Calculated properties

| compound | space group | case | functional | remark | ionization energy [eV] | expt. |
|---|---|---|---|---|---|---|
| BrCaPSr(110) surface | P4/mmm | 6.1 Å slab | PBEsol | - | 3.6 | - |
| hexagonal graphite (C) | - | freestanding sheet, 4-layer | optB88-vdW | - | 4.6 | C (graphene, P6/mmm): ionisation energy 4.6 eV (monolayer) |
| molybdenum thallium telluride (Mo$_3$TlTe$_3$) | P6$_3$/m | (0001) facet, 9.2 Å slab | LDA | - | 4.8 | - |
| P$_2$Se$_3$ | P2$_1$/c | freestanding sheet, 1-layer slab | HSE06 | - | 6.0 | - |
| monoclinic Cd4SSeTe2(010) slab | No. 8 | 6.6 Å film | PBEsol | - | 5.5 | - |
| BN | - | freestanding sheet | PBE+D3(BJ) | - | 5.8 | - |
| HfSTe | - | freestanding sheet, in-plane strain ε$_{xx}$ = ε$_{yy}$ = +2% | HSEsol | doubtful | 5.2 | - |
| BrCdNZn(11$\bar{2}$0) surface | R3m | 5.2 Å slab | PBE | - | 5.0 | - |
| CsCl-type BrRb(110) surface | - | 11.5 Å slab | HSE06 | - | 6.0 | - |
| magnesium cadmium oxide (Mg$_5$CdO$_6$) | C2/m | (100) facet, 13.9 Å slab | PBE+D3 | - | 4.5 | - |
| SSeW | P$\bar{3}$m1 | freestanding sheet, 1-layer slab | PBE+D3(BJ) | doubtful | 5.8 | - |
| yttrium nitride (YN) | Fm$\bar{3}$m | (001) facet, 12.1 Å slab | PBEsol | - | 3.2 | - |
| Sb$_2$Se$_3$ | Pnma | freestanding sheet, 1-layer slab | HSEsol | - | 5.6 | Sb2Se3 (orthorhombic, Pbnm setting, Pnma): ionisation energy 5.13 eV ((100) face, XPS valence band edge and secondary electron cut-off) |
| indium gallium aluminum antimonide (In$_2$GaAlSb$_4$) | Cm | (010) facet, 4.5 Å slab | PW91 | - | 4.8 | - |
| MgO | Fm-3m | (001) surface, 8.5 Å film | LDA | - | 5.3 | MgO (Fm-3m): ionisation energy 9.1 eV (UPS) |
| alpha-AlHO$_2$(010) surface | - | 7.1 Å slab | HSE06@PBE | - | 7.9 | - |
| scandium indium nitride (ScInN$_2$) | - | (11$\bar{2}$0) thin film, roughly 7 Å in thickness, outermost Sc sites occupied by Y | HSE06 | - | 4.8 | - |
| GaAlN2 | R3m | (11-20) surface, 9.4 Å film | PBEsol | - | 5.7 | - |
| wurtzite InAs | P63mc | (11-20) surface, 8.6 Å film | HSEsol | - | 5.5 | InAs (F-43m): ionisation energy 5.31 eV (photothreshold) |
| Cd2SnO4 | Pbam | (010) surface, 5.1 Å film | PBE+D3 | - | 5.6 | - |
| copper chloride (CuCl) | P4$_2$/ncm | freestanding sheet, 4-layer | optB88-vdW | - | 6.1 | - |
| RbKCl2 | R-3m | (11-20) surface, 6.8 Å film | PBE0@PBE | - | 7.0 | - |
| Ca$_2$IN(11$\bar{2}$0) surface | R$\bar{3}$m | 5.6 Å slab | PBEsol | - | 3.2 | - |
| rutile GeO$_2$(100) surface | P4$_2$/mnm | 4.4 Å slab | PBE | - | 8.4 | - |
| LiScO2 | P41212 | (001) surface, 6.6 Å film | r2SCAN | - | 5.2 | - |
| zinc tantalum oxide (ZnTa$_2$O$_6$) | C2 | (001) facet, 5.8 Å slab | PBEsol | - | 6.0 | - |
| hexagonal diamond Si(0001) surface | - | 6.4 Å thick hydrogen-passivated film | WC | - | 4.7 | - |
| Cd2PI | R3m | (11-20) surface, 6.5 Å film | r2SCAN | - | 5.5 | - |
| zincblende GeSi(110) surface | - | 17.7 Å thick hydrogen-passivated film | PBE | - | 4.4 | - |
| OS$_2$Se$_3$Sn$_3$ | - | freestanding sheet | HSE03 | - | 6.6 | - |
| GeAsSe | Pnna | sheet, 2 layers | HSE06 | - | 6.1 | - |
| Ga2AlSbAs2 | I-4m2 | (100) surface, 8.2 Å film | r2SCAN | - | 5.0 | - |